First-principles data

orthorhombic ordered Mg0.5Zn0.5O in No. 26 by GW (G₀W₀@r2SCAN) -> computed lowest direct bandgap 4.356 eV [measured: Mg0.5Zn0.5O (alloy, P63mc): band gap = 4.5 eV (film)]
orthorhombic CZTSe in No. 31 by r2SCAN0 -> V/N 23.1 A^3/atom [measured: Cu2ZnSnSe4 (I-42m): volume = 22.93 Å³/atom (diffraction)]
triclinic PdSe2Cl6 in No. 2, 4 GPa by r2SCAN+D3(BJ) -> lattice parameter a 3.906 Å, cell parameter along the b axis 6.761 Å, cell length c 8.105 Å, crystal density 3.901 g/cm³, mean nearest-neighbour (NN) spacing 2.208 Å, average first-shell bond length around the Cl site 2.212 Å
hexagonal CuInSn in No. 186, with the lattice vectors of AuInSn by DFT-HSE06 -> computed band gap E_g 0.00 eV
hexagonal ZrPtGe in No. 186 by DFT-HSE06 -> lowest ω_opt(Γ) (< 0 if imaginary) 82.04 cm⁻¹
cubic TiCu2Ga in No. 216 by DFT-r2SCAN -> crystal density 7.600 g/cm³, mean nearest-neighbour (NN) spacing 2.589 Å, lattice parameter a 5.980 Å, smallest separation between any copper atom and another atom 2.589 Å
L12 Mn3Ge, uniaxially strained by -2.4% along [001] by SCAN+rVV10 -> V/N 12.1 A^3/atom
monoclinic RbCdIrI4Cl2 in No. 5 by DFT-HSE06 -> crystal density 4.680 g/cm³, mean nearest-neighbour (NN) spacing 2.638 Å, lattice parameter a 6.878 Å, cell parameter along the b axis 12.74 Å, cell length c 7.941 Å, β (conventional cell) 98.95 deg